First-principles data

| Compound | Symmetry | Case | Theory | Remark | Computed energy gap [eV] | experimental value |
|---|---|---|---|---|---|---|
| RuPdAlGa | Pmmm | lattice parameters set to RuPdZnGa values | r2SCAN meta-GGA | - | 0.0 | - |
| TaPd2 | Immm | - | vdW-DF-cx | - | 0.0 | - |
| TaW2B6 | R-3m | under uniaxial strain of -1.5% in the [11-20] direction, other dimensions fixed | DFT (PBEsol) | - | 0.0 | - |
| cubic AlN | F-43m | shear strain of +3.38% between the [110] and [001] directions | HSE06 hybrid DFT | - | 4.5 | unstrained AlN (zinc blende, F-43m): band gap 5.34 eV (indirect) |
| ordered Mg0.25Hg0.75S | C2/m | - | LC-ωPBE | - | 6.0 | - |
| HfZrTiS6 | P312 | - | DFT-LDA | doubtful: the gap is so narrow that the bands may be crossed or inverted | 0.1 | - |
| η-AuSn4 | Ccce | uniaxial strain ∥ [001]: +0.8% | LDA (VWN) | - | 0.0 | - |
| Sr2CaSnTe2Se2 | P2/m | shear strain of +3.6% between the [001] and [010] directions | HSE12 | - | 2.5 | - |
| Au3Sn6BiSb2 | C2/m | uniaxial strain ∥ [001]: +1.5% | r2SCAN meta-GGA | - | 0.0 | - |
| WO3 | Pbcm | uniaxial strain ∥ [100]: +1.5% | WC | - | 0.8 | unstrained WO3 (P21/c): band gap 2.7 eV |
| Ba3SiO | Imma | at 3 GPa | r2SCAN meta-GGA | - | 0.1 | Ba3SiO (orthorhombic inverse perovskite, Pnma) at ambient pressure: band gap 0.62 eV (ceramic, 300 K, diffuse reflectance) |
| Hf2V3Cu | R-3m | on the lattice of Hf2V3Pt | HSEsol+SOC | - | 0.0 | - |
| TiBiS2 | P-6m2 | +3.6% shear strain between [11-20] and [0001] | WC | - | 0.0 | - |
| wurtzite ZnO | P63mc | - | HSE06 hybrid DFT | - | 2.5 | band gap 3.2 eV (300 K) |
| SrGeSSe | P4/mmm | - | r²SCAN0 | - | 1.9 | - |
| YGeS | P4/nmm | - | rMS-RPBEl | - | 0.0 | - |